cubic fluorite SnO₂; PET-MAD-S 1.6 (machine-learned potential); average volume per atom 10.9 Å³/atom [experiment: SnO2 (P42/mnm): volume 11.91 Å³/atom (diffraction)]
Al2Zr2O7 in C2/m; DFT (PBEsol); average volume per atom 12.3 Å³/atom
Sb2Se3 in C2/m; SevenNet-0+D3(BJ) (machine-learned potential); average volume per atom 25.6 Å³/atom [experiment: Sb2Se3 (Pnma): volume 27.09 Å³/atom (diffraction)]
β-SbO2 in C2/c, -1.5% uniaxial strain along [100]; PET-OMAD-S+D3(BJ) (machine-learned potential); average volume per atom 12.3 Å³/atom [experiment: unstrained SbO2 (C2/c): volume 12.66 Å³/atom (diffraction)]